Within r²SCAN, Bi2TiCoO6 [Fm-3m] is found to have an average DOS within approximately ±0.2 eV of the Fermi level of 0.429 states/eV per atom, a spin polarisation in the vicinity of the Fermi level of -80.97 % and a maximum site-projected spin moment of 2.735 μ_B.

Within GGA-PBE, hexagonal CoPtSSe [#187] (lattice parameters set to CoNiSSe values) is found to have a mean NN distance of 2.392 Å and an average distance from the Pt site to its 8 nearest neighbors of 2.573 Å.

ZrSiO4 [I41/amd] (-4.5% uniaxial strain along [110]) was studied in GGA-PBEsol, where its average high-frequency dielectric constant equals 4.238 and its n_∞ (orientational average) equals 2.059. Experimentally, unstrained ZrSiO4 (zircon, I41/amd) has an electronic permittivity of 3.84 (at optical frequencies, approximate) and a refractive index of 1.923 (white light).

Within SevenNet-l3i5 (machine-learned potential), orthorhombic NaInS2 [#33] is found to have a V/N of 27.7 Å³ per atom. Experimentally, NaInS2 (R-3m) has a volume of 20.76 Å³/atom (diffraction).

Within r²SCAN, trigonal PbSi3C2Ge2 [#156] is found to have a mass density of 5.732 g cm⁻³, a mean NN distance of 2.149 Å, an a-axis lattice constant of 3.190 Å, a length of lattice vector c of 15.15 Å and an avg. 1NN shell distance (Pb site) of 2.449 Å.

rhombohedral CdMn3Te4 [#160] (under biaxial strain of +2.4% in the (0001) plane, other dimensions fixed) was studied in SevenNet-0 (machine-learned potential), where its energy difference ΔE with respect to the unstrained lattice equals 9.292 meV atom⁻¹ and its mean in-plane stress σ_∥ (positive = tensile) equals 1.818 GPa.

Within GGA-PBEsol, Pb4Sn2P2O13 [Imm2] is found to have a V/N of 12.4 Å³ per atom.

MnP-type FeAs [#62] was studied in PET-OMat-S (machine-learned potential), where its V/N equals 13.4 Å³ per atom. Measurements on it find a volume of 13.81 Å³/atom (diffraction).

Within HSE06, monoclinic GeHf3O8 [#5] (+3.38% shear, axes [001] and [010]) (remark: doubtful: it includes the strain energy of another functional's geometry) is found to have an energy difference ΔE with respect to the unstrained lattice of 2.162 meV atom⁻¹.

trigonal ordered ZnS0.625Se0.375 [#156] (biaxially strained by +2% in the (0001) plane) was studied in HSE06@PBE, where its computed E_g^dir equals 2.483 eV.

Within LDA, zinc-blende GaSb [#216] is found to have a Vickers hardness predicted by an empirical model of 5.025 GPa, an isotropic aggregate V_P of 4.189 km s⁻¹, a S-wave velocity of the polycrystalline material of 2.405 km s⁻¹ and a Debye temperature from elastic wave velocities of 263.1 K. Experiment gives it a microindentation hardness of 4.48 GPa, a longitudinal speed of sound of 4.26 km/s (298 K), a transverse speed of sound of 2.52 km/s and a Debye temperature of 265 K (bulk value).

monoclinic ordered CuInS0.5Se1.5 [#5] was studied in HSE06, where its computed E_g^dir equals 0.794 eV. As measured, CuInS0.5Se1.5 (alloy, I-42d) has a band gap of 1.1 eV (film, 295 K, optical transmission).